DFT results

Co3Fe3Mn (space group #42), uniaxially strained by +1.2% along [010]; r²SCAN; net magnetization: 2.46 μB per atom
In2O3 (space group #36), (001) biaxial strain, ε = -1.5%; HSE; CBM effective mass: 0.31 m_0; vs experiment: unstrained In2O3 (Ia-3): electron mass = 0.3 m_e (crystalline)
Bi8Te3 (space group #166), under uniaxial strain of -3% in the [0001] direction, other dimensions fixed; r2SCAN+D3(BJ); total energy per atom referenced to zero strain: 4.239 meV per atom; axial stress under uniaxial loading (tensile positive): -1.354 GPa
NaZnF3 (space group R3c); PET-MAD-S 1.6 (machine-learned potential); formation energy per atom: -2.78 eV atom⁻¹; vs experiment: NaZnF3 (Pnma): formation enthalpy = -1341 kJ/mol, or -2.779 eV/atom (powder, 298 K, quantitative DTA of the reaction NaF + ZnF2)
CrRu2 (space group C2/m), -2.4% biaxial strain in the (001) plane; GGA-PBEsol; volume per atom: 12.3 Å³/atom
SiSn (space group P3m1); GGA-PBEsol; formation energy per atom: 0.15 eV atom⁻¹
CO2 (space group Pbcn); LDA; CBM effective mass: 0.74 m_0
O5Pb3Si (space group #140), lattice parameters set to Ba3SiO5 values; HSE (remark: doubtful: two programs disagree under PBEsol); average distance from the Pb site to the atoms in its nearest-neighbour shell: 2.928 Å